DFT (r2SCAN) gives rock-salt titanium(IV) carbide a Hill-averaged Poisson ratio of 0.203, a longitudinal wave velocity of the polycrystalline aggregate of 10.33 km/s, a transverse elastic wave velocity in the polycrystal of 6.301 km/s and an elastic-constant Debye temperature T_D of 956.4 K. Experimentally, it has a Poisson's ratio of 0.19, a longitudinal speed of sound of 10.09 km/s (ceramic, 96% dense, pulse-echo ultrasonic), a transverse speed of sound of 6.1 km/s (ceramic, 96% dense, pulse-echo ultrasonic) and a Debye temperature of 935 K (single crystal, 295 K, from elastic constants, ultrasonic coherent pulse/cw velocities along [110]).

PW91 predicts that zinc-blende aluminum monophosphide [F-43m, no. 216] (at the lattice parameters of GaP) has a Hill-averaged Poisson ratio of 0.247, a longitudinal wave velocity of the polycrystalline aggregate of 7.862 km/s, a transverse elastic wave velocity in the polycrystal of 4.558 km/s and an elastic-constant Debye temperature T_D of 543.8 K. Experimentally, unstrained AlP (F-43m) has a Debye temperature of 687 K (300 K).

DFT (PBEsol) gives B1 silver monochloride a Hill-averaged Poisson ratio of 0.435, a longitudinal wave velocity of the polycrystalline aggregate of 3.380 km/s, a transverse elastic wave velocity in the polycrystal of 1.145 km/s and an elastic-constant Debye temperature T_D of 142.5 K. Measurements on it find a Poisson's ratio of 0.41 (cerargyrite), a longitudinal speed of sound of 3.132 km/s (rock salt, 293 K, Hill average of single-crystal constants, ultrasonic pulse), a transverse speed of sound of 1.194 km/s (rock salt, 293 K, Hill average of single-crystal constants, ultrasonic pulse) and a Debye temperature of 183 K.

DFT (PBEsol) predicts that sulvanite-type copper tantalum sulfide has a Hill-averaged Poisson ratio of 0.249, a longitudinal wave velocity of the polycrystalline aggregate of 3.989 km/s, a transverse elastic wave velocity in the polycrystal of 2.307 km/s and an elastic-constant Debye temperature T_D of 280.4 K.

DFT (r2SCAN) gives cubic germanium(II) telluride [Fm-3m, no. 225] a Hill-averaged Poisson ratio of 0.163, a longitudinal wave velocity of the polycrystalline aggregate of 4.282 km/s, a transverse elastic wave velocity in the polycrystal of 2.718 km/s and an elastic-constant Debye temperature T_D of 298.6 K. Measurements on GeTe (R3m) find a longitudinal speed of sound of 3.3 km/s (polycrystal, resonant ultrasound spectroscopy). Measurements on GeTe (rhombohedral, R3m) find a Poisson's ratio of 0.25 (ceramic, 300 K, derived from ultrasonic sound velocities), a transverse speed of sound of 1.959 km/s (ceramic, 300 K, ultrasonic flaw detector) and a Debye temperature of 215.3 K (ceramic, 300 K, from elastic constants, derived from ultrasonic sound velocities).

PBE+D3(BJ) predicts that cubic gallium(III) antimonide [F-43m, no. 216] (at the lattice parameters of InSb) (remark: doubtful) has a Hill-averaged Poisson ratio of 0.049. Experiment gives unstrained GaSb (sphalerite, F-43m) a Poisson's ratio of 0.3.

DFT (PBEsol) predicts that C15 ScIr2 [Fd-3m, no. 227] has a Hill-averaged Poisson ratio of 0.298, a longitudinal wave velocity of the polycrystalline aggregate of 5.163 km/s, a transverse elastic wave velocity in the polycrystal of 2.767 km/s and an elastic-constant Debye temperature T_D of 362.3 K.

DFT (r2SCAN) predicts that CsI [Pm-3m] (on the lattice of TlI) has a Hill-averaged Poisson ratio of 0.297, a longitudinal wave velocity of the polycrystalline aggregate of 3.303 km/s, a transverse elastic wave velocity in the polycrystal of 1.776 km/s and an elastic-constant Debye temperature T_D of 175.2 K. In experiments on unstrained CsI (CsCl type, Pm-3m), the longitudinal speed of sound is 2.225 km/s (286 K, Hill average of single-crystal elastic constants, ultrasonic pulse), the transverse speed of sound is 1.276 km/s (286 K, Hill average of single-crystal elastic constants, ultrasonic pulse) and the Debye temperature is 127 K (298 K). In experiments on unstrained CsI (cubic, Pm-3m), the Poisson's ratio is 0.27 (polycrystal, 293 K).